| Compound | Space group | System | measured | Functional | Remark | Result |
|---|---|---|---|---|---|---|
| InAs (indium monoarsenide) | No. 156 | neutral Li at an interstitial site, supercell of 36 atoms | - | GGA-PBE | - | maximum displacement of a host atom from its unrelaxed position 0.084 Å |
| NbOI2 (niobium oxydiiodide) | No. 5 | sheet, N = 2 layers | NbOI2 (C2): optical gap 1.74 eV (nanostructure, 100 nm, optical absorption) | HSE06@PBE | - | calculated bandgap 1.61 eV |
| Ga3V3N8 | No. 174 | C-for-N substitution (next to 3 V), sublattice concentration 1/16 | - | AM05 | doubtful | near-Fermi-level density of states (DOS, window half-width ≈ 0.4 eV) 0.127 states/eV per atom |
| orthorhombic chromium monoarsenide | - | - | a = 5.741, b = 3.486, c = 6.222 Å (diffraction, on the paper's own axes), density 6.81 g/cm³ (B31 (MnP type)) | GGA-PBE | - | cell parameter a 5.669 Å; cell parameter along the b axis 3.580 Å; c-axis lattice parameter 6.276 Å; density ρ 6.619 g/cm³; average nearest-neighbour interatomic distance 2.476 Å; minimum nearest-neighbour distance 2.476 Å |